Simulation summary

rev-vdW-DF2 gives tetragonal Na2HgSnS4 in I-4 a volume per atom of 27.5 Å³/atom.
DFT-PBEsol predicts that tetragonal CdPbBi2 in I-42d has a volume per atom of 38.9 Å³/atom.
r2SCAN+SOC gives BaFe2Si2N in I4/mmm a DOS near EF (about ±0.2 eV) of 0.449 states/eV per atom, a highest spin magnetic moment among all atomic sites of 2.184 Bohr magnetons and a maximum absolute site-resolved orbital moment m_orb of 0.055 Bohr magnetons.
DFT-HSE06 predicts that rhombohedral Sr3Ca3SnS8 in R-3m has a calculated smallest direct gap of 2.106 eV.
PET-MAD-S 1.6 (machine-learned potential) predicts that hexagonal NaAlAsH in P63mc (P = 12 GPa) has a volume per atom of 14.9 Å³/atom.
DFT-r2SCAN gives monoclinic NbTiSiGe3 in C2 a resistivity ρ at 300 K of 18.8 uOhm cm.
optB88-vdW gives tetragonal YZrSn in P4/nmm (remark: without LO-TO splitting) a highest optical phonon frequency at Γ of 200 cm^-1.
SevenNet-l3i5 (machine-learned potential) predicts that BaWF6 in Fm-3m (+1% uniaxial strain along [001]) has a wavenumber of the lowest-lying optical phonon at the Brillouin zone centre (negative if imaginary) of 23.72 cm^-1.
In experiments on unstrained Se (P3221), the smallest direct gap is 1.95 eV (at an unstated temperature). Hartree-Fock predicts that trigonal Se in P3121 (-3% biaxial strain in the (10-10) plane, other dimensions held) has a calculated smallest direct gap of 7.975 eV.
DFT-PBEsol gives LuZn2In in Fm-3m a DOS near EF (about ±0.2 eV) of 0.228 states/eV per atom, a mean Fermi speed of 5.986 10⁵ m/s, an arithmetic mean of the Voigt and Reuss shear moduli of 24.08 GPa, a VRH Young's modulus of 65.12 GPa, a C11 of 97.63 GPa and a C12 of 61.33 GPa.
PBEsol on HSE06 bands+SOC gives rhombohedral sodium hydrogen selenide in R3m a direction-averaged μe at 300 K of 65.46 cm2/V·s, a μn (⊥ c, T = 300 K) of 65.48 cm2/V·s and a c-axis electron mobility at 300 K of 65.43 cm2/V·s.
DFT-HSE06 predicts that orthorhombic Ca2Al3 in Fdd2 has a DOS near EF (about ±0.2 eV) of 0.370 states/eV per atom.
SOGGA11 gives rhombohedral ordered Cd0.2Hg0.6Zn0.2Te in R3m a formation enthalpy of -0.35 eV atom⁻¹.
DFT-r2SCAN gives tetragonal ordered NaCl0.5Br0.5 in P-4m2 a volume per atom of 32.1 Å³/atom.
DFT-PBEsol gives tetragonal InAl2N3 in I-4m2 ((001)-plane biaxial strain: +1%, cell clamped out of plane) a wavenumber of the lowest-lying optical phonon at the Brillouin zone centre (negative if imaginary) of 157.4 cm^-1, a mean clamped-ion dielectric constant of 5.748 and a zero-frequency electronic refractive index (directional average) of 2.397.
r2SCAN+D3(BJ) predicts that hexagonal BaAuAs in P-6m2 has a calculated bandgap of 0.00 eV.